We ran DFT (r2SCAN) on heavily tin-doped ZnO (P63mc, 2.78% of the zinc replaced, 1.2×10²¹ dopant atoms/cm³) (periodic charge-neutral doping, pristine r2SCAN lattice constants, SOC not included) (remark: not checked against measurements) and found that its calculated E<sub>C</sub> − E<sub>V</sub> of the undoped host is 1.232 eV and its calculated HOMO–LUMO gap of the doped supercell over the sampled k-points is 0.647 eV. When TiI2 adsorbed on Si-terminated TiSi(210) (axes b < c < a) is calculated with r2SCAN+rVV10//rev-vdW-DF2 (remark: the same calculation in rev-vdW-DF2 missed its lab check), the ΔE<sub>f</sub> (vs. Ti(s), HI(g), H<sub>2</sub>(g)) is -4.25 eV. When the loss of H⁺ and H<sub>2</sub>O from the neutral complex [ReO<sub>2</sub>(O<sub>2</sub>)(OH)(H<sub>2</sub>O)] to form [ReO<sub>3</sub>(O<sub>2</sub>)]⁻ in water (ligand, in any protonation state: peroxide) is calculated with ωB97M-V/SMD//B3LYP-D4 with 12 explicit outer waters plus a DLPNO-CCSD(T) correction found without them (remark: the same calculation in ωB97M-V/SMD missed its lab check; the method's mean absolute error on like measurements is 1.9 log units; a species may have a lower form; a species often fell apart among outer waters), the acid ionization constant (pK_a) at 25 °C is -3.4. We ran r2SCAN+rVV10 on a free-standing (010) film of 5 cation layers cut from antipolar orthorhombic (Pbca) HfO2 (indexed on a 10.0 × 5.2 × 5.0 Å cell, bare) (remark: not checked against measurements) and found that its cation interlayer distance d_1,2, counted from the surface and averaged over the two sides of the slab is 2.499 Å and its cation interlayer distance d_2,3, counted from the surface and averaged over the two sides of the slab is 2.625 Å. When the etch step Cl(g) → Cl (on the site's own Si), with the surface's Si-Si and Si-Si (the named bond) parted (the first reaction of Cl• near the Si-Si back bond of (*Si)2SiCl2; once the site has reacted with 1 Cl2) on Si(111) with one Cl bonded to every outermost Si atom (1.15 nm² surface cell) is calculated with r2SCAN+rVV10 (remark: this method missed its lab check on barriers; an adsorbed atom starts beneath the surface; another bond may react more easily; includes the strain of a crowded layer; its electronic state is in doubt; semilocal DFT tends to lower or remove radicals' barriers), the E<sub>b</sub>,rev is 2.53 eV. When a surface Ti atom (bonded to 7 Si, and to Cl of the adsorbate; 0.1 Å above the adsorbate-free surface's top heavy atom) beside reacted AlCl3 (inserted into a surface bond) on bare C54-TiSi2(001) (coverage 0.64 per nm²) is calculated with RPBE ΔSCF on r2SCAN+rVV10 geometries (remark: its lab check passed, but had no case like this; the thin slab distorts; the surface is metastable, as it has a lower form; its calibration, in a metal, may not carry over; other products may be lower), the Ti 2p3/2 core-level binding energy relative to E<sub>F</sub> (calibrated against one experimental peak) is 454.01 eV. When the aqueous-phase ligand exchange between [WOF<sub>3</sub>(OH)(H<sub>2</sub>O)] and HF yielding [WOF<sub>4</sub>(H<sub>2</sub>O)] + H<sub>2</sub>O is calculated with ωB97M-V/SMD//B3LYP-D4 with no outer waters (remark: not checked against measurements, and ωB97M-V/SMD's mean absolute error on binding constants is 8.1 log units), the log_10 K (25 °C) is 1.9 and the Δ<sub>r</sub>G° at 25 °C is -11.0 kJ mol⁻¹. We ran DFT (r2SCAN) on hexagonal Al<sub>2</sub>La<sub>2</sub>I (P6<sub>3</sub>/mmc) (remark: without dispersion, so weakly bound layers or chains may lie too far apart) and found that its lattice parameter a is 4.396 Å and its lattice constant c is 17.832 Å. Measurements on it find a = 4.372, c = 17.605 Å.